Lu2GaAlS5O [Cm, No. 8] | HSE06@PBE | computed smallest direct gap 2.011 eV
tetragonal rutile SnO2 | rigid-ion Morse (force field) | elastic constant C44 125.5 GPa | Poisson's ratio (Hill average) 0.269 [measured: C44 103.1 GPa (single crystal, 300 K), Poisson's ratio 0.29 (298 K)]
PbSbS2Br [C2/m, No. 12], +2% [100] uniaxial strain | WC | hole mass (harmonic mean over directions) 0.926 m_e | energy relative to the unstrained cell 1.315 meV/atom | uniaxial stress, positive in tension 0.765 GPa
ilmenite-type ZnSnO3 [R-3, No. 148] | r2SCAN (remark: doubtful: it includes the strain energy of another functional's geometry) | formation energy -1.72 eV per atom
Al3PAsSb [Cm] | GW (G₀W₀@PBE) | computed smallest direct gap 1.527 eV
Cr4S3OBr4, atomically thin sheet, +1% equibiaxial in-plane strain | PBEsol | largest spin moment on one atom 2.784 μB | energy relative to the unstrained cell 1.703 meV/atom | mean in-plane stress, positive in tension 1.159 N/m
ordered Mg0.25Cd0.25Zn0.5O [C2, No. 5], C2 ordering | r2SCAN | hole mass (harmonic mean over directions) 0.838 m_e | energy relative to the Amm2 order -14.13 meV/atom
CdAl4O7 [C2/c, No. 15], +2.4% strain along the [100] axis, no transverse cell relaxation | r2SCAN | mean distance to the nearest neighbour 1.801 Å | shortest distance from Al to its first shell of neighbours 1.738 Å | longest distance from Al to its first shell of neighbours 1.817 Å